Simulation summary

AgAlSe2 (space group Cm)
functional: AM05
average DOS within approximately ±0.4 eV of the Fermi level: 0.147 states/eV per atom

SrInVF6 (space group P312)
functional: SevenNet-l3i5 (machine-learned potential)
GH: 6.69 GPa
E_VRH: 18.28 GPa
C11: 46.09 GPa
C12: 37.15 GPa
C13: 12.91 GPa
C33: 21.03 GPa

orthorhombic Pb2Sc2O5 (space group Pbam), at 6 gigapascals
functional: DFT (PBEsol)
cell volume per atom: 13.8 Å³/atom

tetragonal Ta2CrCu (space group P4/mmm)
functional: r2SCAN meta-GGA
Debye temperature (elastic): 267.7 K

hexagonal AgCuFe2O4 (space group P-6m2)
functional: SevenNet-l3i5 (machine-learned potential)
softest optical mode frequency at q = 0 (negative if unstable): 46.78 cm^-1

ZnGa2O4 (space group Cmcm)
functional: rSCAN
remark: doubtful: it includes the strain energy of another functional's geometry
formation enthalpy: -1.87 eV/atom

Mo4C3 (space group R-3m)
functional: r²SCAN+SOC
average DOS within approximately ±0.2 eV of the Fermi level: 0.473 states/eV per atom

triclinic CaGe2O5 (space group P-1)
functional: DFT (PBEsol)
cell volume per atom: 11.5 Å³/atom
experimental value: volume = 11.35 Å³/atom (diffraction)

cubic ordered Hf0.25Zr0.75CoFeIn (space group P-43m)
functional: DFT-LDA
remark: doubtful: it includes the strain energy of another functional's geometry
formation enthalpy: -0.27 eV/atom

tetragonal Ti2CoAl5 (space group P4/mmm)
functional: r2SCAN meta-GGA
total magnetic moment per atom: 0.19 μ_B/atom

Sr8SnPbO12 (space group R-3), +2% uniaxial strain along [11-20], other dimensions held
functional: HSE06 hybrid DFT
calculated bandgap energy: 3.65 eV

trigonal NaLiAgF6 (space group P-31c)
functional: PBEsol+U
remark: doubtful: the average over energy may be far from the value at the Fermi level itself, and can even change the other way
average DOS within approximately ±0.4 eV of the Fermi level: 0.612 states/eV per atom

trigonal LaZrNi2Ge2 (space group P-3m1)
functional: HSE06 hybrid DFT
remark: doubtful: it includes the strain energy of another functional's geometry
formation enthalpy: -0.87 eV/atom

tetragonal ordered InAs0.5P0.5 (space group P4/nmm)
functional: DFT (PBEsol)
calculated bandgap energy: 0.00 eV

orthorhombic carbon dioxide (CO2) (space group Pnma), at 1 gigapascals
functional: r²SCAN+D3(BJ)
remark: without LO-TO splitting
top zone-centre optical mode: 2423 cm^-1
experimental value: CO2 (alpha-CO2 (cubic), Pa-3): highest zone-centre phonon = 2344 cm⁻¹ (film, 65 K, infrared transmission spectroscopy)

thortveitite-type magnesium pyroarsenate (space group C2/m), uniaxially strained by +1% along [010]
functional: HSE06+BSE
binding energy of the first direct exciton: 0.760 eV
lowest bright exciton energy: 4.609 eV
photon energy at which the absorption coefficient reaches 10 μm⁻¹: 4.483 eV
R(589 nm): 8.651 %
RI at 589 nm: 1.833

rhombohedral ordered Cd0.375Hg0.125Zn0.5Te (space group R3m)
functional: HSE06 hybrid DFT
formation enthalpy: -0.54 eV/atom

hexagonal MoCo7 (space group P-6m2)
functional: DFT-LDA
cell volume per atom: 10.4 Å³/atom

Ag3BiSe4 (space group I-42m), +1.2% biaxial strain in the (001) plane
functional: vdW-DF-cx
average DOS within approximately ±0.2 eV of the Fermi level: 0.659 states/eV per atom
E(ε) − E(0): 0.293 meV/atom
direction-averaged in-plane stress σip (positive for tension): 0.139 GPa

Cd3SeTe2 (space group P-3m1)
functional: r²SCAN+rVV10
Debye temperature (elastic): 220.7 K

rhombohedral Be2Mg3Se2Te3 (space group R3m)
functional: HSE06 hybrid DFT
calculated Eg (direct): 2.260 eV

Cd2SbCl (space group R3m), on the lattice of Cd2AsCl
functional: r2SCAN meta-GGA
remark: without LO-TO splitting
top zone-centre optical mode: 213 cm^-1

monoclinic BaTi2AlO6 (space group Cm)
functional: DFT (PBEsol)
average DOS within approximately ±0.2 eV of the Fermi level: 0.308 states/eV per atom
spin polarization P close to the Fermi level: 75.98 %
maximum site-projected spin moment: 0.517 μ_B

hexagonal Hf6GeAs2 (space group P-62m), P-62m ordering, 50% unlike pairs
functional: PET-MAD-S 1.6 (machine-learned potential)
cell volume per atom: 19.1 Å³/atom

monoclinic Nb2MnTe4 (space group C2/m), ↑↑ spin arrangement
functional: HSE06 hybrid DFT
maximum site-projected spin moment: 4.263 μ_B

triclinic FePt3Ni2 (space group P1), P1-ordered
functional: r²SCAN+rVV10
total magnetic moment per atom: 0.99 μ_B/atom

orthorhombic MgCd2SnO4 (space group Imm2), at 5 gigapascals
functional: BEEF-vdW
calculated bandgap energy: 0.00 eV

tetragonal TiPt2Al5 (space group I4/mmm)
functional: vdW-DF-cx
average DOS within approximately ±0.2 eV of the Fermi level: 0.309 states/eV per atom

trigonal PtAuSb2 (space group P-3m1)
functional: r2SCAN meta-GGA
formation enthalpy: -0.25 eV/atom

rhombohedral CsReCl6 (space group R-3m)
functional: TASK
average DOS within approximately ±0.2 eV of the Fermi level: 0.625 states/eV per atom
spin polarization P close to the Fermi level: 100 %
maximum site-projected spin moment: 1.924 μ_B

monoclinic InSH (space group Pm), uniaxially strained by +1% along [001]
functional: DFT-LDA
calculated bandgap energy: 1.49 eV

Sc3CoAu2 (space group P4/mmm)
functional: DFT-LDA
formation enthalpy: -0.72 eV/atom